Computed values

We ran phonons alone in r2SCAN, at 300 K on hexagonal Ag3In (P63/mmc) and found that its electron λ_mfp (300 K, r2SCAN) is 15.7 nm.
When Sr2SnSe4 (Ama2) (temperature: 300) is calculated with Boltzmann equation in r2SCAN+rVV10, the mean κ_lat at T = 300 K obtained by solving the phonon Boltzmann equation with r2SCAN force constants is 0.53 W/m-K.
We ran r²SCAN on monoclinic LiPO2F2 (C2/m) and found that its cell volume per atom is 14.9 Å³/atom.
When orthorhombic Li2BeF4 (Pnma) is calculated with r²SCAN, the total magnetic moment per atom is 0.00 Bohr magnetons per atom.
We ran r²SCAN on Tl4Al3Ge3O12Cl (P21) and found that its total magnetic moment per atom is 0.00 Bohr magnetons per atom.
We ran r2SCAN+rVV10 on monoclinic In3Te4Cl (Cm) and found that its electron DOS mass is 0.25 m₀, its m*_e along the lightest axis is 0.17 m₀, its maximum directional electron effective mass is 0.39 m₀, its CB to CB+1 separation ΔE at the CBM k-point is 0.99 eV, its hole DOS mass is 1.68 m₀ and its smallest principal effective mass of holes is 0.30 m₀.
When orthorhombic Cr3GeC (Cmcm) (wavelength: 532, thickness: 10) is calculated with r²SCAN, the CIE b* is 3, the CIE 1976 a,b chroma is 3, the α_sol (flat surface) is 47 %, the visible light transmission (VLT) at 10 nm film thickness is 22 %, the photon-energy span of the hyperbolic band is 0.00 eV and the polarization-dependent reflectance difference (532 nm) is 2 points.
We ran r²SCAN on triclinic Ni11P4 (P1) and found that its mass density is 7.68 g/cc, its E_hull (compound itself excluded from the hull) is 34 meV per atom, its cohesive energy (E_coh) is 4.74 eV per atom and its total density of states (TDOS) at E_F is 0.56 per eV per atom.
When orthorhombic PrOs2B2 (Fddd) is calculated with PBEsol, the PBEsol (∂P/∂T)_V at 300 K is 2.42 MPa/K.
When CdSnP2 (Pna21) is calculated with r²SCAN, the ΔH_f is -0.17 eV per atom. Measurements on CdSnP2 (I-42d) find a formation enthalpy of -89.8 kJ/mol.
We ran r2SCAN+rVV10 on USb2O6 (C2/m) and found that its cell volume per atom is 14.7 Å³/atom. In the lab, it shows a volume of 14.96 Å³/atom (diffraction).
When hexagonal K5Na (P63/mmc) is calculated with r²SCAN, the cell volume per atom is 71.7 Å³/atom.